Within HSE06, tetragonal MgTl2SnTe4 (I-42m, #121) is found to have a calculated largest eigenvalue gap in the neighborhood of the Fermi level of 1.076 eV and a calculated electronic gap between occupied and empty levels of 1.076 eV.
A neutral S vacancy in BiSBr (P21/m) (24-atom cell) was studied in HSE06+D3(BJ), where its calculated largest eigenvalue gap in the neighborhood of the Fermi level equals 1.803 eV and its calculated electronic gap between occupied and empty levels equals 1.803 eV. Measurements on undoped BiSBr (Pnma) find a band gap of 1.95 eV (experimental value quoted from Springer Materials).
rhombohedral gallium monosulfide (GaS) (R-3m, #166) was studied in DSH, where its calculated largest eigenvalue gap in the neighborhood of the Fermi level equals 2.955 eV and its calculated electronic gap between occupied and empty levels equals 2.955 eV. Measurements on GaS (3-layer polytype, R-3m) find a band gap of 2.55 eV (film, room-temperature photoluminescence).
Within SCAN0, rhombohedral magnesium carbodiimide (MgCN2) (R-3m, #166) is found to have a calculated largest eigenvalue gap in the neighborhood of the Fermi level of 5.971 eV and a calculated electronic gap between occupied and empty levels of 5.971 eV.
Scandium replacing calcium in hexagonal CaHgO2 (P6_3/mmc, #194) (1 in 8) was studied in r²SCAN, where its calculated largest eigenvalue gap in the neighborhood of the Fermi level equals 2.542 eV and its calculated electronic gap between occupied and empty levels equals 0.000 eV.
tetragonal Sc2InAl2N5 (I4mm, #107) was studied in HSE06, where its calculated largest eigenvalue gap in the neighborhood of the Fermi level equals 1.830 eV and its calculated electronic gap between occupied and empty levels equals 1.830 eV.
Within HSE06, zinc replacing lithium in trigonal Li2CrO2F (P-3m1, #164) (1 in 8) (remark: not the ground state) is found to have a calculated largest eigenvalue gap in the neighborhood of the Fermi level of 3.601 eV, a calculated electronic gap between occupied and empty levels of 0.000 eV, a net magnetic moment of the simulation cell (spin only) of 11 Bohr magnetons and a largest atomic spin magnetic moment of 2.671 Bohr magnetons.
Sc3In3Ga2N8 (C2/m) was studied in HSE06, where its calculated largest eigenvalue gap in the neighborhood of the Fermi level equals 2.467 eV and its calculated electronic gap between occupied and empty levels equals 2.467 eV.
Phosphorus replacing magnesium in orthorhombic magnesium aluminum oxide (MgAl2O4) (Cmcm, #63) (10% P) was studied in DSH, where its calculated largest eigenvalue gap in the neighborhood of the Fermi level equals 4.574 eV, its calculated electronic gap between occupied and empty levels equals 4.574 eV, its net magnetic moment of the simulation cell (spin only) equals 1 Bohr magnetons and its largest atomic spin magnetic moment equals 0.270 Bohr magnetons.
Within HSE06, In4Ga4P3As5 (P3m1) is found to have a calculated largest eigenvalue gap in the neighborhood of the Fermi level of 0.600 eV and a calculated electronic gap between occupied and empty levels of 0.600 eV.
tetragonal Zr2N2O (I4/mmm, #139) was studied in HISS, where its calculated largest eigenvalue gap in the neighborhood of the Fermi level equals 3.333 eV and its calculated electronic gap between occupied and empty levels equals 3.333 eV.
Bi2InSe4Cl (C2/m) was studied in DD-RSH-CAM (remark: doubtful: the k-points may have missed a band edge, or a crossing of bands), where its calculated largest eigenvalue gap in the neighborhood of the Fermi level equals 1.802 eV and its calculated electronic gap between occupied and empty levels equals 1.802 eV.